Calculated properties

Hf2GaAl (#225) by HSE06 => V/N 18.7 A^3/atom
β-Ti3Au (Pm-3n) by HSE06 => V/N 16.4 A^3/atom; vs observed: volume = 16.54 Å³/atom (diffraction)
HfSiC2 (#160) by r²SCAN => V/N 13.1 A^3/atom
V2PtGa (#123) by MACE-MPA-0 (machine-learned potential) => V/N 13.9 A^3/atom
Rb2PdSe2 (#71) by LDA => V/N 27.5 A^3/atom
Nb3V2Cr (#65) by HSEsol => V/N 14.9 A^3/atom
RbTlS (#156) by PBEsol => V/N 33.3 A^3/atom
ScNbO4 (#12) by PBEsol => V/N 13.6 A^3/atom
Ti2PtAl5 (#65) by EAM (force field) => V/N 16.4 A^3/atom
Co9NiIr2 (P-62m) by PBEsol => V/N 11.1 A^3/atom
InO (#139), at 4 GPa by mBEEF => V/N 17.7 A^3/atom
MgAl2O4 (#74) by PBEsol => V/N 9.3 A^3/atom; vs observed: MgAl2O4 (Fd-3m): volume = 9.42 Å³/atom (diffraction)
Na2Rh (Fm-3m), at 3 GPa by SCAN (remark: doubtful) => V/N 22.9 A^3/atom
Au2In2BiSb (P-4m2), +3% biaxial strain in the (001) plane by LDA => V/N 25.2 A^3/atom
LuHBr2 (#194) by PET-OMAD-S+D3(BJ) (machine-learned potential) => V/N 19.3 A^3/atom
TaNbTi (#74) by MACE-MPA-0 (machine-learned potential) => V/N 18.0 A^3/atom
CrB-type YSi (#63), -3% uniaxial strain parallel to [010] by HSE06 => V/N 21.1 A^3/atom
Mg4Zn4S5Se3 (#156) by LDA => V/N 21.7 A^3/atom
ZrNi5 (#65), -0.8% uniaxial strain parallel to [010] by PBEsol => V/N 11.9 A^3/atom
WSi (#129), +1% uniaxial strain parallel to [100] by PET-OMAD-S (machine-learned potential) => V/N 13.9 A^3/atom
CaYIr4 (#216), (001) in-plane biaxial strain of +2% by HISS (remark: doubtful: the cell isn't fully relaxed) => V/N 17.9 A^3/atom
AgAlO2 (#33) by LDA => V/N 12.1 A^3/atom; vs observed: volume = 12.73 Å³/atom (diffraction)
HfZr3B4 (#8) by MACE-MPA-0 (machine-learned potential) => V/N 13.3 A^3/atom
MgZn3S2Se2 (#35) by r²SCAN => V/N 21.9 A^3/atom